With r2SCAN+rVV10, we obtain for orthorhombic TlI<sub>3</sub> (thallium(I) triiodide) in Pmma, orthorhombic a volume of 41 Å³/atom.

Calculations on ThSi2-type barium digermanide (compare: structure) with DFT (PBEsol) yield a volume in PBEsol of 27.09 Å³ per atom and a formation energy in PBEsol of -0.566 eV per atom. When BaGe2 (I41/amd) is measured, the volume is 27.93 Å³/atom (diffraction).

With DFT (r2SCAN), we obtain for tetragonal lithium manganese(III) oxide a magnetic moment of 0.0 μB/atom.

With PBEsol, at 300 K with vibrations, we obtain for monoclinic ZrHfN<sub>3</sub> in C2/m, monoclinic a volume at 300 K with vibrations by PBEsol of 11.68 Å³ per atom.

With DFT (r2SCAN), we obtain for monoclinic Na<sub>2</sub>S<sub>2</sub>O<sub>7</sub> (disodium disulfate) in C2, monoclinic a density of 2.50 g/cm³, an energy above competing phases of 44 meV/atom and a cohesive energy of 4.24 eV/atom. Measurements on Na2S2O7 (P-1) find a density of 2.66 g/cm³ (298 K).

Calculations on tetragonal FeCuCs<sub>2</sub>Cl<sub>6</sub> in I4/mmm, tetragonal with r2SCAN+U+rVV10 yield a formation energy of -1.5 eV/atom.

With r2SCAN+rVV10, we obtain for K<sub>4</sub>TiMn<sub>2</sub>Sb<sub>4</sub> in I-42m, #121 an energy above competing phases of 32 meV/atom.

With hybrid DFT (HSE06), we obtain for tetragonal AgBaLiS<sub>2</sub> in I-4m2, tetragonal a calculated least direct gap of 2.30 eV, a density of 4.86 g/cm³ and an energy above competing phases of 49 meV/atom.

With DFT (PBE), we obtain for Ca2PtAu in Fm-3m (compare: structure) a volume in PBE of 22.76 Å³ per atom and a formation energy in PBE of -0.838 eV per atom.

Calculations on trigonal CdYSbTe in P3m1, trigonal with DFT (PBE) yield a calculated band gap of 0.6 eV.

Calculations on orthorhombic V<sub>2</sub>TaFeO<sub>8</sub> in Cmmm, orthorhombic (double counting: following, kelvin: 600) with PBEsol+DMFT at 600 K, paramagnetic yield a gap of the paramagnet by DMFT of 0.0 eV, a paramagnet's largest lasting local moment along one axis by DMFT of 4.6 μB and a largest instantaneous local moment along one axis by DMFT of 4.68 μB.

With hybrid DFT (HSE06), we obtain for triclinic Al<sub>2</sub>InAgTe<sub>5</sub> in P1, triclinic a formation energy of -0.5 eV/atom.

Calculations on monoclinic AlFe<sub>4</sub>Mn<sub>2</sub>S<sub>8</sub> in C2, monoclinic with DFT (r2SCAN) yield a volume of 20 Å³/atom.

With DFT (r2SCAN), we obtain for tetragonal Pd<sub>2</sub>BaP in P4/nmm, tetragonal a magnetic moment of 0.0 μB/atom.

With vdW-DF3-opt2, we obtain for rhombohedral SnSb<sub>2</sub>Te<sub>4</sub> in R-3m, rhombohedral a density of 6.41 g/cm³ and an energy above competing phases of -1 meV/atom. As measured, SnSb2Te4 (R-3m) has a density of 6.493 g/cm³ (trigonal, calculated from lattice parameters).

Calculations on rhombohedral FeHg<sub>2</sub>Ca<sub>2</sub>O<sub>5</sub> in R-3m, rhombohedral with DFT (PBEsol) yield a magnetic moment of 0.0 μB/atom.

Calculations on cubic UMn<sub>2</sub>SrO<sub>6</sub> in Fm-3m, cubic with r2SCAN+U yield a density of 5.38 g/cm³.

Calculations on tetragonal TaLu<sub>2</sub>NaO<sub>4</sub>F<sub>4</sub> in I-42m, tetragonal with DFT (r2SCAN) yield a volume of 12 Å³/atom.

With DFT (r2SCAN), we obtain for monoclinic FeSiN<sub>2</sub> in Cc, monoclinic a largest atomic moment of 3.21 μB, a magnetisation of 0.00 T and a lead of parallel spins over the best other order of -68 meV per magnetic atom.

With DFT (LDA), we obtain for monoclinic Li<sub>4</sub>SbS<sub>2</sub>Br<sub>3</sub> in P2<sub>1</sub>/m, monoclinic (compare: mixture) a volume in LDA of 19.19 Å³ per atom and a formation energy in LDA of -1.235 eV per atom.

Calculations on hexagonal Ir<sub>4</sub>NiY in P-6m2, hexagonal with DFT (r2SCAN) yield a volume of 16 Å³/atom.

With DFT (PBE), we obtain for tetragonal Os<sub>2</sub>KO<sub>6</sub> in P4/mmm, tetragonal a volume of 13 Å³/atom. As measured, Os2KO6 (Fd-3m) has a volume of 14.25 Å³/atom (diffraction).

Calculations on MoTe4Br in P-1 with hybrid DFT (HSE06) yield a calculated least direct gap of 1.27 eV.

With r2SCAN+rVV10, we obtain for KRh2As2 in I4/mmm a density of 6.26 g/cm³, an energy above competing phases of -116 meV/atom, a cohesive energy of 4.43 eV/atom and a states at Fermi level of 0.29 per eV per atom.

With DFT (r2SCAN), we obtain for tetragonal Mn<sub>4</sub>ScP<sub>2</sub> in P4<sub>2</sub>/mnm, tetragonal a largest atomic moment of 2.71 μB, a magnetisation of 0.00 T, a size of the spin polarisation at Fermi level of 0.0 % and a lead of parallel spins over the best other order of -148 meV per magnetic atom.

With DFT (PBE), we obtain for EuMgZn in Pnma a magnetic moment of 2.4 μB/atom.

With r2SCAN+rVV10, we obtain for cubic lithium zinc antimonide a formation energy of -0.4 eV/atom.

Calculations on orthorhombic PdRb<sub>2</sub>Te<sub>2</sub> in Immm, orthorhombic with DFT (r2SCAN) yield a density of 4.97 g/cm³, an energy above competing phases of -26 meV/atom and a cohesive energy of 2.98 eV/atom.

With r2SCAN+U, we obtain for BaCaCo<sub>2</sub>O<sub>5</sub> in P4mm, #99 a density of 5.57 g/cm³ and a states at Fermi level of 0.31 per eV per atom.

With DFT (PBEsol), we obtain for half-Heusler HfPdSn in F-43m a density of 10.81 g/cm³.

With DFT (PBE), we obtain for orthorhombic Be<sub>2</sub>YF<sub>7</sub> in Cmmm, orthorhombic a density of 1.86 g/cm³, an energy above competing phases of 16 meV/atom and a cohesive energy of 5.56 eV/atom.

Calculations on KZnSb in P63/mmc with DFT (PBE) yield a density of 3.87 g/cm³, an energy above competing phases of -93 meV/atom and a cohesive energy of 1.97 eV/atom.